Mo₃Sb₂V₃ (R32), (101̄0) slab, 10.1 Å thin film
functional: PBEsol
calculated electronic band gap: 0.00 eV

HgMg₂S₂Te (P3m1)
functional: B3PW91
calculated electronic band gap: 1.34 eV

NNbTaZr (P4mm)
functional: MS-PBEl
calculated electronic band gap: 0.00 eV

AlCaNi (Pbcm), (0 1 0) slab, 3.7 Å thin film
functional: HSE06
calculated electronic band gap: 0.00 eV

CoFe₆NiPt₂ (P4mm)
functional: HSE06
calculated electronic band gap: 0.00 eV

Ga5Ge (Cmmm)
functional: HISS
calculated electronic band gap: 0.00 eV

magnesium tin nitride (MgSnN₂) (I4̄2d), (1 1 0) slab, 3.4 Å thin film
functional: HSE06
calculated electronic band gap: 2.25 eV
lab value: bulk MgSnN2 (alloy, Fm-3m): band gap = 2.3 eV

Ag₂Cu₃F₈ (C2/m), (1 1 0) slab, 15.3 Å thin film
functional: HSE06
remark: doubtful: the cells may differ in a second way, such as a distortion that only some of them made, so their differences needn't come from the stated change
calculated electronic band gap: 3.41 eV

Ta2Co2AlSb (I-42d), (110) surface, 10.2 Å film
functional: HSEsol+SOC
remark: doubtful: the gap is so narrow that the bands may be crossed or inverted
calculated electronic band gap: 0.13 eV

Hf₂InN (R3m)
functional: r2SCAN+SOC
calculated electronic band gap: 0.00 eV

arsenic trioxide (As₂O₃) (C2), free-standing 2D crystal, 1 ML
functional: HSE06+D3
calculated electronic band gap: 5.40 eV
lab value: bulk As2O3 (monoclinic, P21/c): band gap = 4.0 eV

Eu2PBr (R-3m), (11-20) surface, 8.4 Å film
functional: HSE06
remark: doubtful
calculated electronic band gap: 0.92 eV

AgAl₈Cu₂Ni₃ (Pm)
functional: HSE06
calculated electronic band gap: 0.00 eV

Ba₃I₂Si (Fddd), (0 1 0) slab, 3.5 Å thin film
functional: HSE06
calculated electronic band gap: 0.94 eV

MnNb₂Pd (P4/mmm), (1 1 0) slab, 8.1 Å thin film
functional: HSE06
calculated electronic band gap: 0.00 eV

AsCdCs, slab cut parallel to the (100) plane, ≈9-Å-thick layer with the outermost As substituted by Sb, indices in the ordered crystal's lattice basis
functional: PBEsol
calculated electronic band gap: 0.29 eV

HfPdRhSn (F4̄3m), (1 1 0) slab, 9.2 Å thin film
functional: LDA
calculated electronic band gap: 0.00 eV

AsHfP (P4/nmm), (1 0 0) slab, 3.6 Å thin film
functional: TASK
calculated electronic band gap: 0.94 eV

CdHg₂SeTe₂ (Imm2), (1 0 0) slab, 11.3 Å thin film
functional: HISS+SOC
calculated electronic band gap: 1.26 eV

Y6Rh5Pd (Cmmm), (010) surface, 21.5 Å film
functional: HSE06
calculated electronic band gap: 0.00 eV

PRhTa (Pnma), (0 0 1) slab, 14.3 Å thin film
functional: vdW-DF2
calculated electronic band gap: 0.00 eV
lab value: bulk PRhTa (C37 (Co2Si type), Pnma): band gap = 0 eV (a metal, no gap)

La3Y2Au3 (Immm), (001) surface, 10.9 Å film
functional: optPBE-vdW
calculated electronic band gap: 0.00 eV

Y5SbBi4 (Immm), (100) surface, 4.4 Å film
functional: PBEsol
calculated electronic band gap: 0.42 eV

Pt3CuAl6 (P3m1), (11-20) surface, 8.4 Å film
functional: r2SCAN+SOC
calculated electronic band gap: 0.00 eV

A-lanthanum oxide
functional: HISS
calculated electronic band gap: 5.93 eV
lab value: band gap = 5.7 eV

HfNi₉Ti₈ (P31m)
functional: r2SCAN
calculated electronic band gap: 0.00 eV

Nb₂Rh (I4/mcm), (1 0 0) slab, 12.4 Å thin film
functional: r2SCAN
calculated electronic band gap: 0.00 eV

FeGa₆Y₂ (Fm3̄m)
functional: HSE06
calculated electronic band gap: 0.00 eV

Co₃NiPt₄ (I4/mmm), (1 0 0) slab, 5.7 Å thin film
functional: HISS
calculated electronic band gap: 0.00 eV

Fe₂VW (P4/mmm)
functional: HSE06
calculated electronic band gap: 0.00 eV

Cu₂LaSi₂ (Fmmm)
functional: r2SCAN
calculated electronic band gap: 0.00 eV
lab value: Cu2LaSi2 (ThCr2Si2 type, I4/mmm): band gap = 0 eV (a metal, no gap)

Ag₂W₃ (C2/m)
functional: r2SCAN
calculated electronic band gap: 0.00 eV